Cu2CoSe3 (P-6m2)
functional: AM05
magnetization M: 0.3 μB/atom

PtAgCuAl (Pmmm, No. 47), +1% biaxial strain in the (001) plane
functional: PET-MAD-S 1.6 (machine-learned potential)
volume: 15 A^3/atom

CdS (P63/mmc, No. 194), at 3 GPa
functional: PET-MAD-S 1.6 (machine-learned potential)
volume: 20 A^3/atom
experiment: CdS (F-43m) at ambient pressure: volume = 24.81 Å³/atom (diffraction)

Zr2CN (R-3m, No. 166)
functional: revPBE
calculated electronic band gap: 0.0 eV

ordered Cs0.75Li0.25Ge (Pnma, No. 62)
functional: hybrid DFT (HSE06)
calculated electronic band gap: 1.6 eV

3C-SiC
functional: GFN1-xTB (tight binding)
calculated minimum direct band gap: 3.830 eV
experiment: smallest direct gap = 6.0 eV (cubic, 300 K)

Co2Ag2Al3 (Cm, No. 8), -2% uniaxial strain along [001]
functional: DFT-PBE
a: 11.50 Å
lattice parameter b: 2.860 Å
lattice parameter c: 6.674 Å
calculated density: 6.738 g/cm3
average nearest-neighbour interatomic distance: 2.476 Å
minimum distance from Ag to its nearest neighbors: 2.604 Å

Ba3Zr2TiO9 (P4/mmm, No. 123), +0.5% uniaxial strain along [110]
functional: DFT-PBEsol
E_strain: 0.253 meV per atom
axial stress under uniaxial loading (tensile positive): 1.249 GPa

Cd2GeSiO6 (R3, No. 146)
functional: DFT (LDA)
electron effective mass: 0.23 mₑ

θ-TaN (P-6m2)
functional: SevenNet-0 (machine-learned potential)
softest optical mode frequency at q = 0 (negative if unstable): 422.9 1/cm

rock-salt YBi (Fm-3m)
functional: DFT-PBE
bulk modulus B: 56 GPa

MgPbSSe (R3m, No. 160)
functional: PET-OMAD-S (machine-learned potential)
softest optical mode frequency at q = 0 (negative if unstable): 72.19 1/cm